First-principles data

α-trimagnesium dibismuthide by DFT (PBEsol) => K0 40 GPa [experiment: bulk modulus = 37 GPa (trigonal CaAl2Si2-type, 300 K, equation of state fit to powder XRD)]
Zn2PBr (space group R3m) by PET-MAD-S 1.6+D3(BJ) (machine-learned potential) => K0 40 GPa
FeMn2Ni (space group P4/mmm) by DFT-LDA => K0 322 GPa
Ni2PCl (space group P-4m2) by PET-OMat-S (machine-learned potential) => K0 78 GPa
BiSbTe3 (space group Cc, no. 9) by PET-MAD-S 1.6 (machine-learned potential) => K0 17 GPa
ZrPtGe (space group F-43m, no. 216) by DFT-LDA => K0 172 GPa
Cs2PdBr3Cl (space group Amm2) by DFT (PBEsol) => K0 10 GPa
CaPtZnGa (space group R3m, no. 160) by PET-OMAD-S (machine-learned potential) => K0 64 GPa
Ta2VTiSi4 (space group Pmm2) by PET-OMAD-S (machine-learned potential) => K0 173 GPa
Rb4HCl3 (space group P4/mmm, no. 123) by DFT (PBEsol) => K0 16 GPa
Cs2HgTe (space group Fm-3m) by PET-OMAD-S+D3(BJ) (machine-learned potential) => K0 18 GPa
cubic strontium hafnium oxide by SevenNet-0 (machine-learned potential) => K0 168 GPa